Task: estimate the r2SCAN result for tetragonal La3BiO4Cl4 in I4mm, tetragonal.
Answer: volume per atom 19 A^3/atom

Q: What does PBE+D3(BJ) give for orthorhombic Ti2W3 in Fmmm, orthorhombic?
A: The volume per atom is 16 A^3/atom.

Q: What does PBEsol give for Mg2Pb in Fm-3m (at 8 GPa)?
A: The volume per atom is 23 A^3/atom.
In experiments on Mg2Pb (Fm-3m) at ambient pressure, the volume is 26.38 Å³/atom (293 K, diffraction).

Task: estimate the MACE-MPA-0 (machine-learned potential) result for monoclinic GeSiO4 in Cc, monoclinic (ε_biax = +0.8% in the (001) plane).
Answer: volume per atom 17 A^3/atom

Q: What does PBEsol give for Te2P2O9 in Cc (+0.5% uniaxial strain along [100])?
A: The volume per atom is 13 A^3/atom.
Measurements on unstrained Te2P2O9 (Cc) find a volume of 13.21 Å³/atom (298 K, diffraction).

Task: estimate the PET-OMat-S (machine-learned potential) result for Cu3AsS4 in P-43m.
Answer: volume per atom 23 A^3/atom
Experiment gives Cu3AsS4 (Pmn21) a volume of 18.27 Å³/atom (diffraction).

Task: estimate the PET-OMat-S (machine-learned potential) result for cubic CdO in Fm-3m, cubic.
Answer: volume per atom 14 A^3/atom
Experiment gives CdO (Fm-3m) a volume of 12.94 Å³/atom (diffraction).

Task: estimate the MACE-MPA-0 (machine-learned potential) result for rock-salt SnS in Fm-3m, cubic.
Answer: volume per atom 25 A^3/atom
As measured, it has a volume of 24.39 Å³/atom (diffraction).

Task: estimate the MACE-MPA-0 (machine-learned potential) result for trigonal Bi2SbTe2S in P-3m1, trigonal.
Answer: volume per atom 30 A^3/atom

Q: What does PBEsol give for Cd2Nb in Fddd (remark: doubtful)?
A: The volume per atom is 20 A^3/atom.

Task: estimate the PBEsol result for trigonal ZnGeN2 in P3m1, trigonal.
Answer: volume per atom 12 A^3/atom
In experiments on ZnGeN2 (Pna21), the volume is 11.40 Å³/atom (diffraction).

Task: estimate the PBE result for tetragonal RbN2 in I4/mmm, tetragonal.
Answer: volume per atom 22 A^3/atom

Task: estimate the PBEsol result for tetragonal Au2PbGeSe4 in I-4, tetragonal.
Answer: volume per atom 28 A^3/atom

Q: What does r2SCAN give for cubic K2AuGaCl6 in Fm-3m, cubic?
A: The volume per atom is 26 A^3/atom.

Q: What does EAM (force field) give for tetragonal AlCu in P4/mmm, tetragonal (-1.5% [110] uniaxial strain) (remark: doubtful: it relaxed to a cell whose proportions differ from the given one's by over 8%)?
A: The volume per atom is 13 A^3/atom.
In the lab, unstrained AlCu (C2/m) shows a volume of 14.03 Å³/atom (diffraction).

Task: estimate the PBE result for cubic TiOsTe in F-43m, cubic.
Answer: volume per atom 20 A^3/atom

Task: estimate the PBE result for cubic Zr4Co7Ge6 in Im-3m, cubic (+1% [110] uniaxial strain).
Answer: volume per atom 14 A^3/atom

Task: estimate the LDA result for hexagonal ZrN in P63/mmc, hexagonal.
Answer: volume per atom 12 A^3/atom
When ZrN (Fm-3m) is measured, the volume is 11.99 Å³/atom (diffraction).

Q: What does PET-MAD-S 1.6 (machine-learned potential) give for orthorhombic SiGe in Pmma, orthorhombic?
A: The volume per atom is 21 A^3/atom.

Task: estimate the PBE result for GeBiSbTe4 in C2/m (+1% biaxial strain in the (001) plane).
Answer: volume per atom 32 A^3/atom

Task: estimate the PBE+D3(BJ) result for trigonal Al4Se3S in P3m1, trigonal (ε_biax = -1.5% in the (0001) plane).
Answer: volume per atom 23 A^3/atom

Task: estimate the SCAN result for cubic CsKPtF6 in F-43m, cubic.
Answer: volume per atom 18 A^3/atom

Task: estimate the MACE-MPA-0 (machine-learned potential) result for rhombohedral Rh2S3 in R-3c, rhombohedral.
Answer: volume per atom 17 A^3/atom
Experimentally, Rh2S3 (Pbcn) has a volume of 15.54 Å³/atom (diffraction).

Q: What does PBE+D3(BJ) give for trigonal BiAsTe2 in P3m1, trigonal?
A: The volume per atom is 29 A^3/atom.